First-principles data

PBEsol run on tetragonal BaO2 [I4/mmm], -1.5% uniaxial strain along [110] finished: V/N = 16.3 Å³/atom [observed: unstrained BaO2 (I4/mmm): volume 16.52 Å³/atom (diffraction)]
LDA run on PbGe3 [P3m1] finished: V/N = 25.4 Å³/atom
PBEsol run on Co3CdN [Pm-3m], no spin finished: V/N = 10.7 Å³/atom [observed: Co3CdN (Pm-3m): volume 11.34 Å³/atom (diffraction)]
CHGNet 0.3.0 (machine-learned potential) run on orthorhombic Ce2SnS5 [Pbam, No. 55] (remark: doubtful: it relaxed to a cell whose proportions differ from the given one's by over 8%) finished: V/N = 22.4 Å³/atom
r²SCAN run on Ag3In3SnSb [Pm], +1.2% biaxial strain in the (010) plane finished: V/N = 24.1 Å³/atom
PBEsol run on rhombohedral Ni3Fe [R-3m, No. 166], under 12 GPa pressure finished: V/N = 10.0 Å³/atom [observed: Ni3Fe (Pm-3m) at ambient pressure: volume 11.14 Å³/atom (diffraction)]
GFN1-xTB (tight binding) run on ZrMoS4 [P-6m2], -0.75% uniaxial strain along [11-20] finished: V/N = 19.4 Å³/atom
MACE-MPA-0 (machine-learned potential) run on SnSi4 [Cm] finished: V/N = 23.2 Å³/atom
r²SCAN run on hexagonal Ta2AsP [P-6m2, No. 187] finished: V/N = 16.6 Å³/atom
CHGNet 0.3.0 (machine-learned potential) run on monoclinic Ge5SiN8 [Pm, No. 6] finished: V/N = 12.4 Å³/atom
PBEsol run on rhombohedral AuSbTeSe [R3m, No. 160] finished: V/N = 24.3 Å³/atom
rigid-ion Morse (force field) run on CaZnSi2O6 clinopyroxene finished: V/N = 11.1 Å³/atom [observed: volume 11.18 Å³/atom (diffraction)]